Simulation summary

SevenNet-l3i5 (machine-learned potential) run on BaAl4 (I4/mmm), (001) biaxial strain, ε = +3% finished: volume per atom = 24.6 Å^3/atom
DFT-PBEsol run on SnSi7 (Pm), -0.5% biaxial strain in the (001) plane finished: cell length a = 6.450 Å, unit-cell edge length b = 3.897 Å, unit cell dimension c = 6.824 Å, mass density = 3.053 g/cm3, mean distance to the closest neighbouring atom = 2.370 Å, minimum first-shell coordination distance d_min of Si = 2.310 Å
DFT-PBEsol run on Ta2CS (R-3m), (10-10) biaxial strain, ε = -2.4% finished: volume per atom = 13.1 Å^3/atom
MS2 run on Li2ScTiRh4 (R-3m) (remark: doubtful: it includes the strain energy of another functional's geometry) finished: heat of formation = -0.55 eV per atom
DFT-PBE run on CdZn3S4 (P3m1) (remark: without LO-TO splitting) finished: top zone-centre optical mode = 326 cm^-1
DFT (LDA) run on CoNiGeSi (P2_1/m), (001) biaxial strain, ε = -4.5% (remark: doubtful: the average over energy may be far from the value at the Fermi level itself, and can even change the other way) finished: DOS near EF (about ±0.2 eV) = 0.393 states/eV per atom
DFT-PBE run on B1 TaC, external pressure of 3 GPa finished: DOS near EF (about ±0.2 eV) = 0.311 states/eV per atom, ⟨vF⟩ = 9.704 10⁵ m/s
DFT-PBE run on AuBe5-type HfNi5, +1.5% [110] uniaxial strain (remark: doubtful) finished: net magnetic moment μ = 0.08 μB/atom
DFT-PBEsol run on BaPbHfZrO6 (Pmmm), -2% [010] uniaxial strain (remark: doubtful) finished: mh* (harmonic average over directions) = 0.543 mₑ
DFT-PBEsol run on In3AlN4 (Pm), (100) biaxial strain, ε = +1.5% finished: electron effective mass = 0.06 mₑ
MACE-MPA-0 (machine-learned potential) run on Ti5Mo2C3N4 (Cm), -1.5% biaxial strain in the (001) plane finished: volume per atom = 9.7 Å^3/atom
DFT-PBEsol run on SbTiNbO6 (P-1), +0.5% biaxial strain in the (001) plane finished: calculated Eg = 2.27 eV
DFT-PBE run on half-Heusler YPtSb (remark: without LO-TO splitting) finished: top zone-centre optical mode = 175 cm^-1
HSE06@PBE run on GaAlN2 (Pmn2_1), (001) biaxial strain, ε = +0.8% finished: calculated lowest direct bandgap = 3.962 eV
DFT (LDA) run on Mg2Zn4SSe5 (P3m1), +1.6% biaxial strain in the (0001) plane finished: strain energy per atom = 3.992 meV per atom, mean in-plane stress (negative in compression) = 1.700 GPa
DFT-PBE run on InGaNAs (Pmm2) finished: lowest zone-centre optic mode frequency (negative when imaginary) = 79.92 cm^-1
SCAN run on ZrO2 (P42/nmc) finished: calculated Eg = 4.68 eV [experiment: band gap 5.8 eV (tetragonal)]
DFT-PBE run on AgInB4C4 (P2/m) finished: volume per atom = 11.4 Å^3/atom
DFT-PBEsol run on δ-AuSn, external pressure of 4 GPa finished: DOS near EF (about ±0.2 eV) = 0.312 states/eV per atom, ⟨vF⟩ = 11.34 10⁵ m/s, ħω_p (directional average) = 7.511 eV, ħω_p,ab = 7.731 eV, Drude plasma energy ħω_p along the c axis = 7.050 eV, direction-averaged ρλ = 10.58 10⁻¹⁶ Ω m²
SevenNet-0+D3(BJ) (machine-learned potential) run on WS2 (P6_3/mmc), (0001) biaxial strain, ε = +4.5% finished: strain energy per atom = 57.17 meV per atom, mean in-plane stress (negative in compression) = 10.83 GPa
PBE+U run on K2Na6Ni5O10 (Cm) finished: largest atomic spin magnetic moment = 1.730 μB
DFT-PBEsol run on PdNiSi2 (P4mm) (remark: without LO-TO splitting) finished: top zone-centre optical mode = 391 cm^-1
r2SCAN+D3(BJ) run on Mo4Se5S3 (Cm), -0.5% [010] uniaxial strain finished: distance from molybdenum to the furthest atom in its first coordination sphere = 2.531 Å, mean ε_trans = 0.127 %
PBE+D3(BJ) run on B2 AgMg (Pm-3m) finished: volume per atom = 17.8 Å^3/atom [experiment: volume 16.85 Å³/atom (diffraction)]
DFT-PBEsol run on Ga5AlN6 (Cm), +1.6% (001) biaxial strain, out-of-plane dimension fixed finished: calculated Eg = 1.99 eV
DFT-PBE run on InScO3 (C2/m) finished: electron effective mass = 0.42 mₑ
DFT-PBEsol run on Sn2BiNbO6 (Amm2) finished: volume per atom = 16.4 Å^3/atom
DFT-PBEsol run on In3As2Sb (P2/m) finished: volume per atom = 24.3 Å^3/atom
PBE+D3(BJ) run on Al2SeS (P-6m2), (0001) biaxial strain, ε = -0.75% finished: out-of-plane strain normal to (0001) = 0.376 %
LAK run on ScTi2BiO6 (R3) finished: DOS near EF (about ±0.2 eV) = 0.355 states/eV per atom
PBE+D3(BJ) run on alpha-quartz SiO2 (P3121), +2% biaxial strain in the (0001) plane finished: calculated lowest direct bandgap = 6.063 eV [experiment: unstrained SiO2 (P42/mnm): optical gap 8.75 eV (single crystal, 290 K, optical absorption threshold)]
DFT (r2SCAN) run on CSi3 (P-4m2) finished: bulk elastic modulus = 132 GPa